According to DFT-PBEsol, a (0001)-oriented film of Fe3Sn (thickness ≈ 8 Å, Ga substituted for the outermost Sn) has a net moment of 1.7 μB/atom. At the DFT-PBE level, trigonal FeMnTe2 (P-3m1) shows a net moment of 1.2 μB/atom. At the DFT (LDA) level, a nanosheet of monoclinic As2Cl2CoP (C2) (2L) shows a net moment of 0.2 μB/atom. According to DFT-PBE, a (110) slab of rocksalt nickel monoxide (7.4 Å thick film) (remark: not the ground state; doubtful) has a net moment of 0.4 μB/atom. At the DFT-PBEsol level, orthorhombic Fe4O12SeTe (Cmmm) shows a net moment of 0.3 μB/atom. According to DFT (r2SCAN), a (001)-oriented film of iron diantimonide (FeSb2) (film thickness ~8 Å) has a net moment of 0.7 μB/atom. According to DFT-PBE, a (111) slab of L12 MnNi3 (8.2 Å thick film) has a net moment of 1.3 μB/atom. At the revPBE level, a (001) slab of monoclinic IrMn2Pt (C2/m) (4.3 Å thick film) (remark: not the ground state) shows a net moment of 1.9 μB/atom. According to PW91, MnPd2Li (Fm-3m) has a net moment of 1.1 μB/atom. According to revPBE, a (001) film of CdO (about 7 Å thick, with Cu for the outermost Cd) (remark: doubtful: a missing or small moment may come from starting with too little spin, or none) has a net moment of 0.0 μB/atom. As measured, Ni0.75Pd0.25 (alloy, Fm-3m) has a saturation moment per atom of 0.59 μB. At the DFT-PBEsol level, orthorhombic Ni3Pd (Pmmm) shows a net moment of 0.6 μB/atom. According to DFT-PBE, CoNi5Cu2 (Pm) has a net moment of 0.5 μB/atom. At the DFT (LDA) level, monoclinic SbSe4V (P2/m) shows a net moment of 0.0 μB/atom. At the DFT-PBE level, the (100) surface of TiNbO4 (I-4m2) (5.9 Å film) shows a net moment of 0.1 μB/atom. According to vdW-DF-cx, monoclinic AgCo2Cu (Cm) has a net moment of 0.8 μB/atom. At the DFT-PBE level, a (110)-oriented film of CoSiV (~12 Å thick, indexed on the ordered crystal's axes, outermost Si replaced by Ti) shows a net moment of 0.1 μB/atom. According to RPBE, FePbGeTaO6 (F-43m) has a net moment of 0.5 μB/atom. According to DFT-PBEsol, the (11-20) surface of MnCoGe (P63/mmc) (4.0 Å film) has a net moment of 1.4 μB/atom. At the DFT-PBEsol level, the (10-10) surface of Ru3Co2NiAl6 (P-3m1) (3.6 Å film) shows a net moment of 0.2 μB/atom. At the DFT (LDA) level, a (10-10) slab of NiAs-type chromium monotelluride (7.0 Å thick film) shows a net moment of 1.8 μB/atom. At the PBEsol+U level, a (10-10) slab of rhombohedral MgNiO2 (R-3m) (3.5 Å thick film) shows a net moment of 0.5 μB/atom. In experiments on FeBr2 (P-3m1), the saturation moment per atom is 1.416 μB (in a saturating field, 4.2 K, magnetization above the metamagnetic transition at 3.15 T). At the rVV10 level, CdI2-type ferrous bromide shows a net moment of 1.3 μB/atom. At the DFT-PBE level, a (11-20) slab of trigonal ErLaO3 (P3m1) (3.8 Å thick film) shows a net moment of 0.6 μB/atom. According to PBE+U, GdPd2P2 (I4/mmm) has a net moment of 1.4 μB/atom. According to rVV10, trigonal S6SeSn2TaTeV (P3m1) has a net moment of 0.1 μB/atom. At the DFT (LDA) level, Fe2P2S3Se3 (Cm) shows a net moment of 0.8 μB/atom. At the WC level, a (111) slab of fcc nickel (16.3 Å thick film) shows a net moment of 0.6 μB/atom. According to DFT (LDA), tetragonal B4C2Nd (P4/mmm) has a net moment of 0.5 μB/atom. As measured, Co (Fm-3m) has a saturation moment per atom of 1.7 μB (fcc, approximate value). At the DFT-PBE level, fcc cobalt shows a net moment of 1.6 μB/atom. At the DFT-PBEsol level, hexagonal Fe2SiSn (P-6m2) shows a net moment of 0.5 μB/atom. At the DFT (r2SCAN) level, a (110) slab of cubic triiron aluminide (Fe3Al) (Fm-3m) (4.0 Å thick film) shows a net moment of 1.9 μB/atom. According to DFT-PBEsol, orthorhombic CoNiPt (Imm2) has a net moment of 1.0 μB/atom.